Computed values

| compound | space group | system | method | result | expt. |
|---|---|---|---|---|---|
| ZrTi3O8 | Cm | - | PBEsol | a 10.57 Å; b-axis lattice constant 3.837 Å; lattice parameter c 7.649 Å; crystal density 4.158 g/cm^3; avg. NN distance r_NN 1.930 Å; interaxial angle β in the conventional cell 110.9 ° | - |
| ordered WS0.5Se1.5 | P-3m1, no. 164 | - | PBE+D3(BJ) | a 3.245 Å; lattice parameter c 25.23 Å; crystal density 9.191 g/cm^3; avg. NN distance r_NN 2.493 Å; shortest S–neighbor distance in the first coordination shell 2.420 Å; maximum distance from S to its first-shell neighbors 2.420 Å | - |
| delafossite CuRhO2 | R-3m | - | PBEsol | a 3.071 Å; lattice parameter c 16.95 Å; crystal density 7.143 g/cm^3; avg. NN distance r_NN 1.879 Å; shortest Rh–neighbor distance in the first coordination shell 2.034 Å; maximum distance from Rh to its first-shell neighbors 2.034 Å | a = 3.082, c = 17.094 Å (powder X-ray diffraction at room temperature) |
| SrTi2SnO6 | P4/mmm, no. 123 | - | r2SCAN | a 3.916 Å; lattice parameter c 7.839 Å; crystal density 5.499 g/cm^3; avg. NN distance r_NN 2.119 Å | - |
| Au3Ag5 | Pm, no. 6 | +2% uniaxial strain along [100] | PBEsol | a 6.992 Å; b-axis lattice constant 2.831 Å; lattice parameter c 6.819 Å; crystal density 13.93 g/cm^3; avg. NN distance r_NN 2.831 Å; shortest Au–neighbor distance in the first coordination shell 2.831 Å | - |
| indium(I) bromide | Cmcm, no. 63 | at 1.5 GPa | r2SCAN | a 4.482 Å; b-axis lattice constant 12.08 Å; lattice parameter c 4.479 Å; crystal density 5.332 g/cm^3; avg. NN distance r_NN 2.973 Å; shortest Br–neighbor distance in the first coordination shell 2.973 Å | InBr (Cmcm): a = 4.46, b = 12.39, c = 4.73 Å (diffraction, on the paper's own axes); InBr (Cmcm) at ambient pressure: density = 4.98 g/cm³ |
| SnGe3 | P3m1 | - | r2SCAN | a 4.161 Å; lattice parameter c 6.882 Å; crystal density 5.416 g/cm^3; avg. NN distance r_NN 2.514 Å; shortest Ge–neighbor distance in the first coordination shell 2.470 Å; maximum distance from Ge to its first-shell neighbors 2.660 Å | - |
| Hg2AsI | P3m1, no. 156 | - | PBEsol | a 4.168 Å; lattice parameter c 7.691 Å; crystal density 8.655 g/cm^3; avg. NN distance r_NN 2.791 Å | - |
| Hg6S2SeTe3 | Cm, no. 8 | +2% biaxial strain in the (001) plane | LDA | a 16.49 Å; b-axis lattice constant 4.462 Å; lattice parameter c 10.17 Å; crystal density 7.986 g/cm^3; avg. NN distance r_NN 2.630 Å; shortest Se–neighbor distance in the first coordination shell 2.642 Å | - |
| MgTm2Fe2 | P4/mbm, no. 127 | - | PBE | a 7.153 Å; lattice parameter c 3.961 Å | - |
| YAgOS | I-4m2 | - | PBE | a 5.222 Å; lattice parameter c 10.76 Å; crystal density 5.541 g/cm^3; avg. NN distance r_NN 2.490 Å; shortest S–neighbor distance in the first coordination shell 2.611 Å; maximum distance from S to its first-shell neighbors 2.716 Å | - |
| Li3Fe3NbO8 | R-3m, no. 166 | -1.5% uniaxial strain along [0001] | PBE | a 6.042 Å; lattice parameter c 14.69 Å; crystal density 4.391 g/cm^3; avg. NN distance r_NN 2.051 Å; shortest Nb–neighbor distance in the first coordination shell 1.994 Å; maximum distance from Nb to its first-shell neighbors 1.994 Å | - |